Within r2SCAN+rVV10, GaWTi₂ [P4/mmm, #123] is found to have an atomic volume of 15.7 Å3/atom. Al₄Y₃ [Cmcm, #63] was studied in r2SCAN meta-GGA, where its atomic volume equals 23.5 Å3/atom. La5B2N6 [C2/m] was studied in r2SCAN meta-GGA, where its atomic volume equals 15.6 Å3/atom. When it is measured, the volume is 15.60 Å³/atom (diffraction). Ga₃Rh₂Sr [P6/mmm, #191] was studied in r2SCAN meta-GGA, where its atomic volume equals 18.2 Å3/atom. Within DFT (PBEsol), platinous oxide [P4₂/mmc, #131] is found to have an atomic volume of 12.7 Å3/atom. In the lab, PtO (P42/mmc) shows a volume of 12.34 Å³/atom (diffraction). ordered Mg₀.₈₇₅Cd₀.₁₂₅GeAs₁.₅P₀.₅ [P1, #1] was studied in r2SCANh, where its atomic volume equals 23.9 Å3/atom. Within r2SCAN meta-GGA, ZnBaGeS₄ [I222, #23] is found to have an atomic volume of 25.9 Å3/atom. Within HSE06 hybrid DFT, SiCH₄Br [Pbca, #61] is found to have an atomic volume of 18.0 Å3/atom. Hf44AgB90 [Cmmm] was studied in r2SCAN meta-GGA, where its atomic volume equals 9.9 Å3/atom. CoMn₈ [I4/mmm, #139] was studied in r2SCAN meta-GGA, where its atomic volume equals 14.1 Å3/atom. Ruddlesden-Popper Ba2SnO4 [I4/mmm] was studied in r2SCAN meta-GGA, where its atomic volume equals 16.4 Å3/atom. When it is measured, the volume is 16.17 Å³/atom (diffraction). Within r2SCAN+rVV10, La₂Sr₂O₅ [Cmce, #64] is found to have an atomic volume of 15.8 Å3/atom.